Simulation summary

At the PET-OMat-S (machine-learned potential) level, beta-silver tetraiodocadmate (I-42m) (+2.4% (100) biaxial strain, out-of-plane dimension fixed) shows a lowest optical phonon frequency at Γ (imaginary shown as negative) of 29.01 cm⁻¹. According to hybrid DFT (HSE06), tetragonal Cu3Mo3Pt2 (P-4m2) has a N(E) within ~0.2 eV of E_F of 0.441 states/eV per atom. According to hybrid DFT (HSE06), Ba2GeO4 (I4/mmm) (-1% uniaxial strain along [001]) has a calculated lowest direct bandgap of 4.686 eV, a strain-induced change in total energy of 0.595 meV per atom and a tension-positive uniaxial stress of -1.317 GPa. At the hybrid DFT (HSE06) level, monoclinic Ge3O8Ti (C2/m) (constrained to the SnGe3O8 lattice) shows a calculated bandgap of 3.39 eV. According to DFT (r2SCAN), CsK2F3 (P-3m1) has a ρ_calc of 3.471 g/cm³, a mean NN distance of 2.738 angstrom, a cell length a of 3.920 angstrom, a lattice parameter c of 9.638 angstrom and an avg. NN distance at the F site (6 neighbors) of 2.780 angstrom. According to SCAN, tetragonal HgMgP4Sn2 (I-4) (remark: doubtful: it includes the strain energy of another functional's geometry) has a formation energy of -0.17 eV per atom. According to hybrid DFT (HSE06), rhombohedral Ga3InSb5Ti (R3m) (constrained to the InGa3AlSb5 lattice) has a maximum site-projected spin moment of 1.051 Bohr magnetons. At the DD-RSH-CAM level, trigonal Ca2SrTe3 (P-3m1) shows a calculated lowest direct bandgap of 3.680 eV. According to r2SCAN+D3(BJ), trigonal HfO6TiZr (P3m1) has a ρ_calc of 5.769 g/cm³, a mean NN distance of 2.062 angstrom, a cell length a of 3.166 angstrom, a lattice parameter c of 13.71 angstrom and an avg. NN distance at the O site (3 neighbors) of 2.062 angstrom. At the hybrid DFT (HSE06) level, orthorhombic Ag2Al5Cu2In3 (Fmm2) shows a formation energy of -0.01 eV per atom. According to SevenNet-0 (machine-learned potential), cubic K2NbO6Ru (Fm-3m) has an atomic volume of 12.8 Å^3/atom. According to OFR2, tetragonal IO4Y3 (P4/mmm) has a m_e* of 0.91 m_0. According to DFT-PBEsol, tetragonal Rb2ZnBr4 (rubidium zinc bromide) (I4/mmm) (remark: without LO-TO splitting) has a highest phonon wavenumber at q = 0 (without LO–TO splitting) of 160 cm⁻¹. According to hybrid DFT (HSE06), Ba2MnTeO6 (Fm-3m) (+0.75% biaxial strain in the (001) plane) (remark: not the ground state; without LO-TO splitting) has a highest phonon wavenumber at q = 0 (without LO–TO splitting) of 711 cm⁻¹. At the DFT-PBEsol level, infinite-layer LaNiO2 (-2.4% biaxial strain parallel to (001)) shows a N(E) within ~0.2 eV of E_F of 0.317 states/eV per atom, an avg. Fermi velocity v_F of 5.080 10⁵ m/s, a maximum site-projected spin moment of 0.083 Bohr magnetons, a strain-induced change in total energy of 20.50 meV per atom, a mean biaxial stress (tension positive) of -10.97 GPa and a spin polarisation in the vicinity of the Fermi level of -5.02 %. According to hybrid DFT (HSE06), YNbSe4 (C2/c) (+1% biaxial strain in the (010) plane) has a calculated lowest direct bandgap of 0.682 eV, a strain-induced change in total energy of 1.959 meV per atom and a mean biaxial stress (tension positive) of 1.259 GPa. According to hybrid DFT (HSE06), monoclinic C6HfNbSi4 (Cm) has an atomic volume of 11.7 Å^3/atom. According to N12-SX, tetragonal Ca2F2Te (I4/mmm) (constrained to the Sr2TeF2 lattice) has a calculated bandgap of 1.93 eV. According to PET-OMat-S (machine-learned potential), tetragonal LaN2SeTa (P4mm) has a C44 of 20.90 GPa, a Poisson's ratio ν_H in the Hill approximation of 0.324, a polycrystalline longitudinal elastic wave velocity v_l of 4.632 km/s, a transverse sound velocity v_t of the polycrystalline aggregate of 2.366 km/s and a Debye temperature from elastic wave velocities of 294.9 K. According to DFT (r2SCAN), orthorhombic Y2O3 (yttrium sesquioxide) (Pbcn) (under 10 GPa pressure) (remark: without LO-TO splitting) has a highest phonon wavenumber at q = 0 (without LO–TO splitting) of 616 cm⁻¹. In experiments on Y2O3 (Ia-3) at ambient pressure, the highest zone-centre phonon is 592 cm⁻¹ (powder, Raman). At the rev-vdW-DF2 level, rhombohedral Br2Sr2Te (R-3m) (remark: without LO-TO splitting) shows a highest phonon wavenumber at q = 0 (without LO–TO splitting) of 158 cm⁻¹. At the TPSS level, SnCu (Cmcm) shows an atomic volume of 18.1 Å^3/atom. In experiments on SnCu (P63/mmc), the volume is 19.33 Å³/atom (diffraction). At the vdW-DF-cx level, tetragonal Ba4GeS5 (I4) shows a calculated bandgap of 2.05 eV. According to mTASK, monoclinic ordered Sr0.5Ca0.5O2 (P2/c) has a m_e* of 1.48 m_0.